When Ir2Pt3Al2P (P-42m, no. 111) is calculated with r²SCAN, the r.m.s. velocity on the Fermi surface is 2.72 10⁵ m/s.
When TiGeO4 (P2/c, no. 13) is calculated with r²SCAN, the volume per atom is 9.7 Å³/atom.
When LiCaMg (Imma) (wavelength: 350, thickness: 10) is calculated with PBEsol, for the best-conducting or the mean polarisation, the energy of the first plasmon for the polarisation of highest conductivity or averaged over polarisations is 8.99 eV.
We ran r2SCAN with independent particles and HSE06's gap, at 589 nm on ZrOS (P213, no. 198) and found that its refractive-index anisotropy Δn at 589 nm (when below the direct energy gap) is 0.000 and its sub-direct-gap refractive index n(589 nm) is 2.68.
When BiTeBr (P3m1, no. 156) is calculated with r2SCAN, static, by perturbation theory, the maximum static SHG coefficient for parallel polarizations is 36.73 pm/V and the powder-averaged static SHG coefficient is 28.60 pm/V.
We ran HSE06 on FeSbO4 (Cmmm, no. 65) and found that its theoretical direct band gap is 3.33 eV.
When La2CoMnO6 (C2/m, no. 12) is calculated with r²SCAN, the effective mass of electrons is 1.30 m_e.
We ran r²SCAN on LiGaGe6Te2 (P3m1, no. 156) and found that its net magnetization is 0.00 μB per atom.
We ran GGA-PBEsol on Sc4Se4S (I4/m, no. 87) (wavelength: 633, thickness: 200) and found that its a* (+ red, − green) is -2, its CIE b* is -3, its metric chroma (C*) is 4, its α_sol (flat surface) is 62 %, its visible light transmittance of a film 200 nm thick is 1 % and its bandwidth of hyperbolic dispersion is 0.00 eV.
We ran isotropic Eliashberg theory in PBEsol on HgCdPb3 (I4mm, no. 107) and found that its isotropic Migdal–Eliashberg critical temperature is 3.6 K.
In experiments on TiO2 (anatase, I41/amd), the smallest direct gap is 3.5 eV. When TiO2(B) (C2/m, no. 12) is calculated with HSE06, the theoretical direct band gap is 4.58 eV.
As measured, TeO2 (P41212) has a volume of 14.66 Å³/atom (diffraction). When α-TeO2 (P41212) is calculated with r2SCAN+rVV10, the volume per atom is 14.6 Å³/atom.
We ran HSE06 on AsSeI (P21/c, no. 14) and found that its theoretical direct band gap is 2.12 eV.
Experimentally, CuI (zincblende, F-43m) has a density of 5.686 g/cm³ (300 K, X-ray). When tetragonal CuI is calculated with r2SCAN+D4, the theoretical density is 5.96 g/cc and the formation energy ΔEcp relative to the most competing phases is 32 meV/atom.
We ran r²SCAN on SrEuTi2O5 (P4/mmm, no. 123) (remark: the magnetic order is undecided) and found that its maximum magnetic moment on an individual atom is 6.57 Bohr magnetons, its μ_0M_s is 0.71 T, its abs((N_↑ − N_↓)/(N_↑ + N_↓)) at EF is 43 % and its energy advantage of parallel spin alignment over the best alternative arrangement is 0.0 meV per magnetic atom.
We ran r2SCAN+rVV10 on KNa4H4F (I4/m) and found that its heat of formation is -0.81 eV/atom.